Calculated properties

Re3MoSb2S4 (space group Pm, #6)
functional: SCAN
remark: doubtful: it includes the strain energy of another functional's geometry
energy of mixing from Mo2SbS2 and Re2SbS2 in the P21/m structure: -26.34 meV/atom

Zn2AsBr (space group R3m, #160), (11-20)-oriented surface, 6.1 Å film
functional: PET-OMAD-S (machine-learned potential)
surface energy: 0.25 J/m2

Nb5Sb4 (space group I4/m, #87), (001)-oriented surface, 3.6 Å film
functional: DFT-PBE
surface energy: 1.43 J/m2

Ga2TeSe, 2D slab
functional: DFT-PBE
remark: doubtful
electron affinity: 3.72 eV

Cu2GaAlO4 (space group Pnnm), (001) surface, 7.3 Å film
functional: LAK
electron affinity: 3.48 eV

RuCuAl4 (space group R-3m, #166)
functional: DFT-PBEsol
density of states within about 0.4 eV of the Fermi level: 0.387 states/eV per atom

NiMoP2 (space group P6_3/mmc, #194), (11-20)-oriented surface, 8.3 Å film
functional: DFT-PBEsol
mean distance to the nearest neighbour: 2.259 Å
distance between the film's outermost nuclei: 6.784 Å
shortest distance between two atoms: 2.165 Å

TaMoC2 (space group P-6m2), neutral Ta vacancy, 36-atom cell, from the pure elements
functional: DFT-PBEsol
defect formation energy: 5.02 eV

orthorhombic NiGe
functional: DFT-PBE
lattice constant a: 5.390 Å
lattice constant b: 3.484 Å
lattice constant c: 5.835 Å
density: 7.960 g/cm³
mean distance to the nearest neighbour: 2.352 Å
shortest distance between two atoms: 2.352 Å
expt.: a = 5.381, b = 3.428, c = 5.811 Å (diffraction, on the paper's own axes)

chalcopyrite CuInSe2 (space group I-42d, #122), Ti atom occupying an In lattice site, 25% Ti
functional: DFT-PBEsol
net spin moment of the cell: 0.958 μB
largest spin moment on one atom: 0.661 μB

NaLiCO3 (space group C2/m)
functional: r²SCAN+D3(BJ)
remark: doubtful: it includes the strain energy of another functional's geometry
energy of formation: -1.87 eV/atom

TaNb3N4 (space group Pmm2, #25), neutral Nb-on-Ta antisite defect, 32-atom cell
functional: TPSS
density of states within about 0.4 eV of the Fermi level: 0.199 states/eV per atom

MgInAlO4 (space group R3m, #160), (11-20)-oriented surface, 5.0 Å film
functional: DFT-r2SCAN
surface energy: 1.45 J/m2

stishovite (SiO2) (space group P42/mnm), (110) surface, 8.9 Å film
functional: PBE+D3
ionization energy: 7.72 eV
expt.: SiO2 (amorphous): ionisation energy = 9.4 eV

AlAs, (110)-oriented surface, 6.1 Å film
functional: DFT-r2SCAN
mean distance to the nearest neighbour: 2.436 Å
distance between the film's outermost nuclei: 4.435 Å
shortest distance between two atoms: 2.419 Å

HfZr2Se6 (space group R-3, #148), 2D slab, 4 layers
functional: DFT-PBE
ionization energy: 5.68 eV

marcasite-type RuAs2 (space group Pnnm), (010) surface, 15.4 Å film
functional: DFT-PBE
calculated smallest direct gap: 0.344 eV

SnSi2GeO8 (space group Pmmm, #47)
functional: DFT (LDA)
remark: doubtful: it includes the strain energy of another functional's geometry
energy of formation: -2.39 eV/atom

CdHgSSe (space group P3m1, #156), (11-20)-oriented surface, 8.6 Å film
functional: DFT-PBE
mean distance to the nearest neighbour: 2.555 Å
distance between the film's outermost nuclei: 7.017 Å
shortest distance between two atoms: 2.495 Å

InGaN2 (space group Pmc2_1, #26), neutral Ga vacancy defect, 32-atom cell
functional: DFT-PBEsol
net spin moment of the cell: 3 μB
largest spin moment on one atom: 0.434 μB

Ba2NbTiO6 (space group P4/mmm, #123)
functional: DFT-PBE
density of states within about 0.4 eV of the Fermi level: 0.215 states/eV per atom

B19 WIr, (100)-oriented surface, 11.1 Å film
functional: PET-MAD-S 1.6 (machine-learned potential)
surface energy: 2.91 J/m2

1T-RhTe2, (10-10)-oriented surface, 6.8 Å film
functional: DFT-PBEsol
work function: 4.76 eV

In2Te3 (space group R-3m, #166), 2D slab, 2 layers
functional: DFT (LDA)
density of states within about 0.2 eV of the Fermi level: 0.367 states/eV per atom

dolomite CaMgC2O6, B atom occupying a C lattice site, 1 in 8
functional: vdW-DF-C09
net spin moment of the cell: 1 μB
largest spin moment on one atom: 0.283 μB

HfZr3O8 (space group Amm2, #38)
functional: HSE06@PBE
calculated widest gap near the Fermi level: 6.177 eV
calculated gap between filled and empty levels: 6.177 eV

HfZrO4 (space group Pmmn, #59), (100)-oriented surface, 3.6 Å film
functional: DFT-PBE
electron affinity: 2.37 eV

Pt2GeSi (space group Pmc21), neutral Ge vacancy, 32-atom cell, from the pure elements
functional: MACE-MPA-0 (machine-learned potential)
defect formation energy: 0.89 eV

In3GaN3As (space group P3m1, #156)
functional: DFT-PBEsol
lattice constant a: 3.570 Å
lattice constant c: 12.30 Å
density: 6.496 g/cm³
mean distance to the nearest neighbour: 2.186 Å
shortest distance between two atoms: 2.112 Å

matlockite-type BaFBr (space group P4/nmm), neutral F vacancy, 24-atom cell, from the pure elements
functional: SevenNet-0 (machine-learned potential)
defect formation energy: 4.88 eV

MgZn4S4Se (space group R3m, #160)
functional: PET-MAD-S 1.6 (machine-learned potential)
energy of formation: -1.11 eV/atom

NaAuO2 (space group C2/m), (100) surface, 6.0 Å film
functional: DFT-PBE
ionization energy: 5.68 eV